How well do first-principles methods describe spinel CoFe2O4 (Fd-3m)?

Bulk modulus. Calculations give 177 GPa with r2SCAN and 183 GPa with r2SCAN+U. Experiment gives 179.4 GPa (inverse spinel, 298 K, reciprocal of compressibility) and 185.7 GPa.

Lattice thermal conductivity at 300 K. Calculations give 22 W/(m K) with r2SCAN+U. Measurements give 6.28 W/(m K) (thermal conductivity, inverse spinel, 298 K, approximate value).

Poisson's ratio. Calculations give 0.33 with r2SCAN+U. Experiment gives 0.307 (polycrystal, 95% dense, ultrasonic longitudinal and transverse speeds).

Lattice constant a. Calculations give 8.516 Å with PBE+U, 8.418 Å with r2SCAN and 8.33 Å with PBE. Measurements give 8.367 Å (spinel), 8.385 Å (spinel, ceramic, XRD) and 8.39 Å (spinel, 298 K).

Static dielectric constant. Calculations give 15.7 with r2SCAN+U and HSE06. Experiment gives 10 (spinel, polycrystal, 293 K, real part at 4.55 GHz).

Formation energy. Calculations give -1.107 eV/atom with PBE, -1.517 eV/atom with r2SCAN, -1.628 eV/atom with PBE+U, -1.589 eV/atom with r2SCAN+U, -1.552 eV/atom with r2SCAN+rVV10 and -1.706 eV/atom with HSE06. In the lab it is -1087.8 kJ/mol, or -1.6106 eV/atom (formation enthalpy) and -1087.4 kJ/mol, or -1.61 eV/atom (formation enthalpy, 298 K).

Highest zone-center phonon (calculated without LO-TO splitting). Calculations give 659 cm⁻¹ with r2SCAN+U. Experiment gives 696 cm⁻¹ (single crystal, 298 K, highest Raman band).

Net moment. Calculations give 0.973 μB/atom with r2SCAN, 1 μB/atom with PBE+U, 1 μB/atom with r2SCAN+U, 0.681 μB/atom with optB88-vdW, 0.97 μB/atom with r2SCAN+rVV10, 0.534 μB/atom with PBEsol, 0.698 μB/atom with PBE and 1 μB/atom with HSE06. Experiment gives 0.529 μB (saturation moment per atom, spinel).

Density. Calculations give 5.16 g/cm³ with r2SCAN+U, 5.29 g/cm³ with r2SCAN, 5.39 g/cm³ with PBE, 5.2 g/cm³ with HSE06 and 5.33 g/cm³ with r2SCAN+rVV10. Experiment gives 5.29 g/cm³ (spinel, X-ray density) and 5300 kg/m³, or 5.3 g/cm³ (literature input to plate model).